* 1T-HfTe2 (space group P-3m1): rev-vdW-DF2 softest optical mode frequency at q = 0 (negative if unstable) 95.38 cm^-1
* NbPtS4 (space group P2/m): GFN1-xTB (tight binding) V/N 16.3 A^3/atom
* orthorhombic Sn3Si5 (space group Cmm2): GGA-PBEsol V/N 24.9 A^3/atom
* trigonal MoHfN2 (space group P-3m1), ordered P-3m1 structure with 25% unlike-atom pairs: r²SCAN volumetric mass density 11.52 g/cc, avg. NN distance r_NN 2.229 angstrom
* Ca2Co2O5 (space group Pbam): GGA-PBEsol V/N 10.8 A^3/atom; vs measured: Ca2Co2O5 (Pbcm): volume = 12.01 Å³/atom (300 K, diffraction)
* orthorhombic Sn2Au2CuAg (space group Cmcm), (001) biaxial strain, ε = +2.4%: RPBE mean density of states in a window of roughly ±0.4 eV centred on E_F 0.376 states/eV per atom, avg. in-plane stress (+ = tension) 1.729 GPa
* rhombohedral Zn3Hg2S3Se2 (space group R3m): PET-MAD-S 1.6 (machine-learned potential) shear modulus (VRH average) 22.70 GPa, polycrystalline Young's modulus (Hill) 60.52 GPa
* Ge2BiSbTe5 (space group P1), P1 order with 33% unlike pairs: GGA-PBE enthalpy of formation -0.10 eV/atom
* monoclinic HfSi2N4 (space group Pm), at 10 GPa: GGA-PBEsol m_h* (harmonic average over directions) 1.452 mₑ
* HgBr (space group I4/mmm), +3.38% shear strain between [110] and [001]: HSE06@PBE calculated minimum vertical band gap 3.345 eV
* TaMo (space group Cmmm), +1.6% biaxial strain in the (001) plane: GGA-PBE a 3.285 angstrom, b-axis lattice constant 4.745 angstrom, c-axis lattice parameter 4.408 angstrom, volumetric mass density 13.38 g/cc, avg. NN distance r_NN 2.749 angstrom, min. Mo–1NN distance 2.749 angstrom
* cubic ZrBaO3, biaxially strained by +2% in the (111) plane, cell otherwise fixed: rigid-ion Morse (force field) E_strained − E_unstrained 14.48 meV/atom, avg. in-plane stress (+ = tension) 7.474 GPa
* hexagonal RuMo (space group P-6m2), (0001) biaxial strain, ε = +2.4%: PET-OMAD-S (machine-learned potential) V/N 14.7 A^3/atom
* Pb3ZnS4 (space group R-3m), at 1 GPa: PBE+D3 V/N 23.3 A^3/atom
* fcc Sn: PET-OMat-S (machine-learned potential) V/N 28.0 A^3/atom; vs measured: Sn (I41/amd): volume = 27.06 Å³/atom (298 K, diffraction)
* rutile-type NiF2, biaxially strained by +3% in the (001) plane, cell otherwise fixed: CHGNet 0.3.0 (machine-learned potential) softest optical mode frequency at q = 0 (negative if unstable) 69.02 cm^-1